Calculated properties

[HSE06] triclinic niobium sulfide Nb5S2 in P-1, No. 2, point defect V_Nb⁰ (4-fold site), supercell size: 28 atoms, chemical potential limit: S-rich (remark: doubtful: it includes the strain energy of another functional's geometry): E_f = 1.0 eV
[HSE06] trigonal NaGeBiTe3 in P3m1, No. 156: cell volume per atom = 31 Å3/atom
[MACE-MPA-0 (machine-learned potential)] tetragonal ordered Sr0.25Ca0.75Pd in P4/mmm, No. 123: incompressibility = 53 GPa
[EAM (force field)] tetragonal intermetallic Fe4Pt3Ni in P4/mmm, No. 123: incompressibility = 188 GPa
[PBEsol] NbCo4Al5 in P4/mmm: N(E) within ~0.4 eV of EF = 0.518 states/eV per atom
[M06-SX] cadmium telluride, point defect Nb_Cd, doped with 6.25% niobium (remark: doubtful: the k-mesh, or the interpolation on it, may be too coarse): calculated maximum gap around the Fermi energy = 1.183 eV, net spin magnetic moment per cell = 3 Bohr magnetons, highest spin magnetic moment among all atomic sites = 1.590 Bohr magnetons; vs measured: undoped CdTe (zinc blende, F-43m): band gap 1.5 eV
[rVV10] NbSe2Cl2 in P-1, sheet, 2 layers: E_vac − E_CBM = 4.4 eV
[MACE-MPA-0 (machine-learned potential)] monoclinic In5GaP4As2 in Cm, No. 8: cell volume per atom = 27 Å3/atom
[PBEsol] CeRuSn in C2/m: cell volume per atom = 22 Å3/atom
[r2SCAN] cubic intermetallic SrAu4In in F-43m, No. 216: reflectance at 589 nm = 67.05 %, RI at 589 nm = 1.912, imaginary refractive index (589 nm) = 3.838, imaginary refractive index (193 nm) = 1.486
[r2SCAN] trigonal intermetallic Sr3Zn2Ga in P-3m1, No. 164: cell volume per atom = 29 Å3/atom
[PBEsol] tetragonal zirconium molybdenum silicide Zr2MoSi2 in P4/mbm, No. 127: cell volume per atom = 17 Å3/atom
[PBEsol] InAl3Sb4 in I-42m, As substituting for Sb, 12.5% As: calculated maximum gap around the Fermi energy = 0.667 eV, calculated HOMO-LUMO energy gap ΔEHL = 0.667 eV
[PBEsol] Ti2CO, (110) slab, thickness ~8 Å, Ni replacing the outermost Ti atoms: ⟨dNN⟩ = 1.890 angstrom, geometric thickness (center to center of the outermost atoms) = 6.268 angstrom, shortest interatomic distance between a substituted site and the remainder of the film = 1.766 angstrom
[PET-OMAD-S (machine-learned potential)] cubic intermetallic PtAg3 in Pm-3m, No. 221, point defect Sc_Ag, on 1 of 24 sublattice sites: ΔE_sub = -2.7 eV
[r2SCAN] monoclinic Cd3PCl3 in Pm, No. 6, point defect S_P, on 1 of 4 sublattice sites: lattice parameter along the a axis = 6.984 angstrom, b-axis lattice constant = 4.349 angstrom, lattice parameter c = 7.149 angstrom, average nearest-neighbor distance at the 4-coordinate dopant site = 2.538 angstrom, per-atom volume change ΔV/V0 = 2.489 %
[vdW-DF2] Hf2Nb2Zn in I4/mmm, (110) surface, 9.4 Å film (remark: doubtful: it includes the strain energy of another functional's geometry): E_surf = 1.7 J/m2
[HSE06] monoclinic ThPo2Br2 in C2/m, No. 12, (001) surface plane, film 13.5 angstroms in thickness (remark: doubtful: the gap is so narrow that the bands may be crossed or inverted): calculated energy gap = 0.0 eV
[r2SCAN] CuAu-ordered CuInS2 in P-4m2, Cd substituting for In, 1 in 8: calculated maximum gap around the Fermi energy = 0.477 eV, calculated HOMO-LUMO energy gap ΔEHL = 0.000 eV; vs measured: undoped CuInS2 (chalcopyrite, I-42d): band gap 1.55 eV (single crystal, optical absorption)
[PBEsol] rhombohedral intermetallic FeCu2Al4 in R-3m, No. 166: heat of formation = -0.3 eV/atom
[optB88-vdW] monoclinic hafnium ruthenium silicide Hf2RuSi2 in C2/m, No. 12, point defect V_Hf⁰ (15-fold site), cell size N_atoms = 30: N(E) within ~0.4 eV of EF = 0.516 states/eV per atom
[HSEsol] YLuO3 in R3c, (11-20) surface, 5.7 Å film: VBM depth below vacuum = 6.6 eV
[r2SCAN] orthorhombic Au2Bi2O2SeS in Imma, No. 74: ΔH_mix relative to AuBiOS (Cmme) and AuBiOSe (Cmme) = 5.268 meV per atom
[PBEsol] monoclinic lead sulfide Pb6S5 in C2/m, No. 12, (110) surface plane, film 11.8 angstroms in thickness: WF = 3.3 eV